Calculated properties

Crystal; Space group; Method; Remark; Result; lab value
ZnMnCrTe3; P3m1; r2SCAN+rVV10; -; "maximum local moment m_max 4.44 Bohr magnetons; spontaneous magnetization 0.04 T; abs((N_↑ − N_↓)/(N_↑ + N_↓)) at E_F 10 %; energy gain of the FM state over the most stable alternative spin configuration -72 meV per magnetic atom"; -
Co2FeAl; Fm-3m; DFT-r2SCAN; -; "maximum local moment m_max 2.93 Bohr magnetons; spontaneous magnetization 1.29 T; abs((N_↑ − N_↓)/(N_↑ + N_↓)) at E_F 64 %"; "saturation magnetisation = 1.23 T (bulk); CoFe0.5Al0.5 (Pm-3m): ordered moment = 2.68 μB (film, 10 nm, for Fe, 300 K, XMCD sum rules)"
ScZrMn3Co; Cmc21; DFT-r2SCAN; the magnetic order is undecided; "maximum local moment m_max 3.18 Bohr magnetons; spontaneous magnetization 0.31 T; abs((N_↑ − N_↓)/(N_↑ + N_↓)) at E_F 3 %; energy gain of the FM state over the most stable alternative spin configuration -70 meV per magnetic atom"; -
Cr2GeB; P63/mmc; DFT-r2SCAN; -; "maximum local moment m_max 1.31 Bohr magnetons; spontaneous magnetization 0.00 T; abs((N_↑ − N_↓)/(N_↑ + N_↓)) at E_F 0.00 %; energy gain of the FM state over the most stable alternative spin configuration -93 meV per magnetic atom"; -
Cu2MoO5; I41/a; DFT-r2SCAN; -; "maximum local moment m_max 0.60 Bohr magnetons; spontaneous magnetization 0.00 T; energy gain of the FM state over the most stable alternative spin configuration -18 meV per magnetic atom"; -
CrGeO3(OH); Cc; DFT-r2SCAN; -; "maximum local moment m_max 2.33 Bohr magnetons; spontaneous magnetization 0.00 T; energy gain of the FM state over the most stable alternative spin configuration -11 meV per magnetic atom"; -
MnFe2IrO6; Ibca; DFT-HSE06; the magnetic order is undecided; "maximum local moment m_max 4.01 Bohr magnetons; spontaneous magnetization 0.44 T; energy gain of the FM state over the most stable alternative spin configuration -70 meV per magnetic atom"; -
Cu4NiO5; C2/c; r2SCAN+U; -; "maximum local moment m_max 1.63 Bohr magnetons; spontaneous magnetization 0.00 T; energy gain of the FM state over the most stable alternative spin configuration -11 meV per magnetic atom"; -